r2SCAN run on SrPbTi2O6 (strontium lead titanium oxide) (No. 123), (001) biaxial strain, ε = -1% (remark: doubtful) finished: directional harmonic mean hole mass ⟨1/m_h*⟩⁻¹ = 1.390 mₑ
PBEsol run on GeSi5 (No. 156), under an applied pressure of 3 GPa finished: volume = 19.9 Å3/atom
r2SCAN run on GeSi2 (No. 156) finished: volume = 20.9 Å3/atom
PET-OMAD-S (machine-learned potential) run on ordered Sn0.5Ge0.5Si2As4 (No. 6) (remark: without LO-TO splitting) finished: highest phonon wavenumber at q = 0 (without LO–TO splitting) = 423 cm^-1
PBE run on ordered Hf0.75Zr0.25O2 (No. 12), (001) biaxial strain, ε = -2% finished: directional harmonic mean hole mass ⟨1/m_h*⟩⁻¹ = 2.467 mₑ, E(ε) − E(0) = 9.689 meV atom⁻¹, average of the two in-plane principal stresses (tension taken as positive) = -6.179 GPa
PBEsol run on Nb2O2F3 (No. 15) finished: volume = 12.8 Å3/atom [experiment: volume = 12.79 Å³/atom (296 K, diffraction)]
PBEsol run on Sr2RuSnO6 (strontium ruthenium tin oxide) (No. 87), +1.6% (001) biaxial strain, out-of-plane dimension fixed finished: mean nearest-neighbour distance = 2.125 Å, shortest Sn–neighbor distance in the first coordination shell = 2.078 Å, longest center-to-vertex distance in the Sn coordination polyhedron = 2.084 Å
PET-OMAD-S (machine-learned potential) run on Ca2Hf2SiCl5 (No. 71) (remark: without LO-TO splitting) finished: highest phonon wavenumber at q = 0 (without LO–TO splitting) = 470 cm^-1
r2SCAN run on HfZr2Ti3N6 (hafnium zirconium titanium nitride) (No. 8) finished: average DOS within approximately ±0.4 eV of the Fermi level = 0.365 states/eV per atom
PET-OMat-S+D3(BJ) (machine-learned potential) run on ordered In0.25Ga0.75Se (No. 156), +0.75% strain applied along the [11-20] axis finished: E(ε) − E(0) = 0.282 meV atom⁻¹, uniaxial stress (tension positive) = 0.509 GPa
LDA run on BaBiO2Cl (No. 63), (001) biaxial strain, ε = +1% finished: softest optical mode frequency at q = 0 (negative if unstable) = 78.27 cm^-1
PBE+D3(BJ) run on ordered W0.5Mo0.5Se2 (No. 164), (0001) biaxial strain, ε = +0.5% finished: a-axis length = 3.293 Å, c-axis lattice parameter = 25.43 Å, density = 8.284 g/cc, mean nearest-neighbour distance = 2.533 Å, shortest W–neighbor distance in the first coordination shell = 2.537 Å, longest center-to-vertex distance in the W coordination polyhedron = 2.537 Å
PBE run on HfNiGeSi (Pm), +2.4% biaxial strain in the (001) plane, other dimensions held (remark: doubtful) finished: E(ε) − E(0) = 13.53 meV atom⁻¹
r2SCAN+D3(BJ) run on ordered Ga0.5Al0.5P (No. 156) finished: directional harmonic mean hole mass ⟨1/m_h*⟩⁻¹ = 0.333 mₑ
HSE06@PBE run on Zr3S5Se (No. 156) finished: calculated lowest direct bandgap = 2.083 eV
BLYP run on B2 AuY (No. 221) finished: volume = 23.7 Å3/atom [experiment: volume = 22.54 Å³/atom (diffraction)]
rigid-ion Morse (force field) run on rutile GeO2, +1% strain applied along the [001] axis finished: softest optical mode frequency at q = 0 (negative if unstable) = 210.9 cm^-1
PBEsol run on AgGaOS (No. 156) finished: volume = 16.3 Å3/atom
r2SCAN+rVV10 run on L12 MnPt3 (Pm-3m) finished: volume = 14.8 Å3/atom [experiment: volume = 14.80 Å³/atom (diffraction)]
WC run on Fe-Co-Cu compound Fe2CoCu (No. 47) finished: average DOS within approximately ±0.4 eV of the Fermi level = 1.075 states/eV per atom, near-E_F spin polarization = -16.81 %, largest local magnetic moment (spin contribution) = 2.361 Bohr magnetons
PET-OMAD-S (machine-learned potential) run on In3PAs2 (No. 44) finished: polycrystalline shear modulus in the Voigt-Reuss-Hill approximation = 27.09 GPa, Young's modulus (Voigt–Reuss–Hill average) = 70.04 GPa, ν_VRH = 0.292, empirically estimated Vickers hardness = 4.091 GPa, speed of sound (longitudinal, polycrystalline) = 4.162 km s⁻¹, transverse sound velocity v_t of the polycrystalline aggregate = 2.254 km s⁻¹
PBE run on AgZr2 (I4/mmm) finished: density = 7.479 g/cc, mean nearest-neighbour distance = 3.040 Å, a-axis length = 3.263 Å, c-axis lattice parameter = 12.11 Å, average Ag-site bond length (12 nearest neighbors) = 3.114 Å [experiment: a = 3.246, c = 12.004 Å (MoSi2 type)]
PBEsol run on Ge-II finished: density = 6.568 g/cc, mean nearest-neighbour distance = 2.659 Å, a-axis length = 5.131 Å, c-axis lattice parameter = 2.790 Å, minimum Ge–neighbor distance d_min = 2.659 Å [experiment: Ge (diamond, Fd-3m): density = 5.35 g/cm³ (293 K)]
PBEsol run on Pb2SnTiO6 (lead tin titanium oxide) (No. 99), +2.4% strain applied along the [110] axis finished: calculated lowest direct bandgap = 1.983 eV
PBEsol run on MoRuGe2 (molybdenum ruthenium germanide) (No. 4) finished: calculated band gap = 0.00 eV
PBEsol run on W3Co3Ge2Si (No. 174) finished: DOS at the Fermi level = 0.977 states/eV per atom
rigid-ion Morse (force field) run on ordered Ge0.75Si0.25O2 (No. 12), -1.6% strain applied along the [001] axis finished: E(ε) − E(0) = 2.573 meV atom⁻¹, uniaxial stress (tension positive) = -5.651 GPa
r2SCAN run on WTiSi2 (tungsten titanium silicide) (No. 187) (remark: without LO-TO splitting) finished: highest phonon wavenumber at q = 0 (without LO–TO splitting) = 425 cm^-1
PBEsol run on BTiN2Cl (I-4m2) finished: C13 = 96.88 GPa, C33 = 308.1 GPa, C44 = 11.29 GPa, ν_VRH = 0.405
PET-OMat-S (machine-learned potential) run on ZnS (zinc sulfide) (No. 186), starting from the P63mc structure finished: enthalpy of formation = -0.82 eV/atom [experiment: ZnS (phase not stated): formation enthalpy = -205.6 kJ/mol (298 K)]
MACE-MPA-0 (machine-learned potential) run on RuCoIrSi6 (I4mm) finished: C44 = 62.84 GPa
PBE+D3(BJ) run on ordered W0.5Mo0.5S1.5Se0.5 (No. 156), (0001) biaxial strain, ε = -2% finished: a-axis length = 3.116 Å, c-axis lattice parameter = 24.71 Å, density = 7.273 g/cc, mean nearest-neighbour distance = 2.423 Å, shortest W–neighbor distance in the first coordination shell = 2.400 Å, longest center-to-vertex distance in the W coordination polyhedron = 2.401 Å